DFT results

Calculations on CsKNiCl5 [Imm2] with DFT (LDA) yield a largest single-site spin moment (m_max) of 0.600 Bohr magnetons.

Calculations on a cobalt atom occupying a hafnium lattice site (Co(Hf)) in cotunnite hafnia [Pnma] (dopant: Co, 12.5%) with DFT-r2SCAN yield a largest single-site spin moment (m_max) of 3.119 Bohr magnetons.

Calculations on H2MnSeO5 [C2/c] with revTPSS (remark: not the ground state) yield a largest single-site spin moment (m_max) of 4.543 Bohr magnetons.

With SOGGA, we obtain for RbMoPO5Cl [P4/nmm] a largest single-site spin moment (m_max) of 0.831 Bohr magnetons. When it is measured, the ordered moment is 0.53 μB (for Mo, 1.5 K, neutron powder diffraction).